GGA-PBE predicts that orthorhombic ordered HfTa0.5Nb0.5C2 (Imma, No. 74) (Imma chemical order, 46% hetero-pairs) has a volume of 11.8 Å^3/atom.
r²SCAN gives orthorhombic CaPtGa (Pnma, No. 62) a volume of 19.8 Å^3/atom. Experiment gives CaPtGa (Pnma) a volume of 20.14 Å³/atom (diffraction).
GGA-PBEsol predicts that L12 VRh3 (+1.6% uniaxial strain parallel to [001]) has a volume of 13.4 Å^3/atom. In experiments on unstrained VRh3 (Pm-3m), the volume is 13.55 Å³/atom (diffraction).
LDA predicts that TlYTe2 (I4/mcm) has a volume of 30.4 Å^3/atom.
GGA-PBE predicts that orthorhombic ordered Si0.125Ge0.875 (Pmm2, No. 25) (+1% (100) biaxial strain) has a volume of 23.9 Å^3/atom.
revPBE gives rhombohedral ordered Nb0.4Ta0.6C (R3m, No. 160) a volume of 13.6 Å^3/atom.
optB86b-vdW predicts that Ag (silver) has a volume of 17.1 Å^3/atom. In the lab, Ag (Fm-3m) shows a volume of 17.05 Å³/atom (293 K, diffraction).
PET-MAD-S 1.6 (machine-learned potential) gives monoclinic Ni3Cu3Sn2 (Pm, No. 6) (+1% uniaxial strain parallel to [100]) a volume of 13.2 Å^3/atom.
r²SCAN gives monoclinic Ta2NbAsO10 (Pm, No. 6) (at 10 GPa) a volume of 12.6 Å^3/atom.
r²SCAN predicts that Zr2AlC MAX phase (P63/mmc) has a volume of 17.4 Å^3/atom.
GFN1-xTB (tight binding) predicts that Si5C4Ge (R3m) (at 2.5 GPa) has a volume of 13.4 Å^3/atom.
MACE-MPA-0 (machine-learned potential) gives tetragonal ordered Zr0.25Hf0.75O2 (I-42d, No. 122) a volume of 14.4 Å^3/atom.
SevenNet-0 (machine-learned potential) gives C40 chromium disilicide (+1% uniaxial strain parallel to [0001]) a volume of 11.9 Å^3/atom. In the lab, unstrained CrSi2 (P6422) shows a volume of 12.02 Å³/atom (diffraction).
GGA-PBE predicts that rock-salt lithium chloride (Fm-3m, No. 225) (+1.6% (110) biaxial strain) has a volume of 17.4 Å^3/atom. In experiments on unstrained LiCl (Fm-3m), the volume is 17.00 Å³/atom (diffraction).
GGA-PBEsol gives tetragonal BaEuSn2O6 (P4/mmm, No. 123) a volume of 13.9 Å^3/atom.
optB88-vdW gives rock-salt GaN (Fm-3m) a volume of 9.9 Å^3/atom. Experimentally, GaN (P63mc) has a volume of 11.52 Å³/atom (diffraction).